Simulation summary

## AgPtCuAl5 in P4mm
SevenNet-l3i5 (machine-learned potential) results
mean atomic volume: 15 Å3/atom

## Cs2Cu2ZrTe4 in C2
r²SCAN results
mean atomic volume: 35 Å3/atom

## wolframite InNbO₄
GGA-PBEsol results
mean atomic volume: 12 Å3/atom
experiment: volume = 11.96 Å³/atom (diffraction)

## SnO2 in C2/m
r²SCAN results
mean atomic volume: 13 Å3/atom
experiment: SnO2 (P42/mnm): volume = 11.91 Å³/atom (diffraction)

## monoclinic Fe₂Pd₈Ga in C2/m
PET-OMat-S (machine-learned potential) results
mean atomic volume: 14 Å3/atom

## monoclinic ordered Mg₀.₄Zn₀.₄Cd₀.₂Se₀.₈Te₀.₂ in Cm, ordered, space group R3m, 20% unlike pairs
GGA-PBEsol results
mean atomic volume: 26 Å3/atom

## Sr8SnPbO12 in R-3, -1% uniaxial strain along [11-20]
GGA-PBEsol results
mean atomic volume: 15 Å3/atom

## tetragonal MnCo₂Ga₃ in P4/mmm
WC results
mean atomic volume: 12 Å3/atom